Computed values

the Bethe-Salpeter equation (on r2SCAN's bands) gives PbNiF8 (space group P-1) a S1 exciton binding energy (BSE) of 2.855 eV, an energy offset ΔE of the lowest optically bright exciton from the lowest singlet state of 1906 meV, a first bright exciton's total oscillator strength of 0.27 per nm³, a polarization-maximized oscillator strength of the lowest bright excitonic transition of 0.8 per nm³ and an exciton singlet–triplet splitting of 604.8 meV.
DFT (PBEsol) gives SrAuGeH (space group #156) a clean-limit coherence length of 2472 nm, a twice the first moment of the Eliashberg function α²F(ω) of 523 meV², an intrinsic London penetration depth of 70 nm and an ωln of 16.4 meV.
r2SCAN+rVV10 predicts that AcSb2O4I (space group #38) has a pressure dependence of the mean index of refraction d⟨n⟩/dP of 58.17 10⁻³ per GPa, a maximum stress-optic constant C of 57.37 per TPa, a maximum acousto-optical figure of merit n⁶p²/(ρv³) for longitudinal sound waves of 182.4 10⁻¹⁵ s³/kg and a Brillouin figure (n⁷p²/ρv)_max of 2746 10⁻⁹ m² s/kg.
r2SCAN meta-GGA gives Na2Zn2AsP (space group P-6m2) a net spin moment of 0.00 μ_B/atom.
rev-vdW-DF2 predicts that Pb2HgBr6 (space group P-1) has a volume of 33.1 A^3/atom.
r2SCAN meta-GGA predicts that Cs2CaSiO4 (space group #11) has an E_compound − E_competing phases of -35 meV per atom.
As measured, IrGa2 (Cmcm) has a volume of 15.32 Å³/atom (diffraction). r2SCAN meta-GGA predicts that IrGa2 (space group #63) has a volume of 15.3 A^3/atom.
r2SCAN meta-GGA gives Li2GeSe3 (space group Cmc21) an electronic dielectric constant of 5.15, a lowest optical phonon frequency at Γ of 49 1/cm, a top of the phonon spectrum at Γ with the LO–TO correction applied of 377 1/cm and a dielectric factor 1/ε∞ − 1/ε0 in the Fröhlich coupling of 0.0633.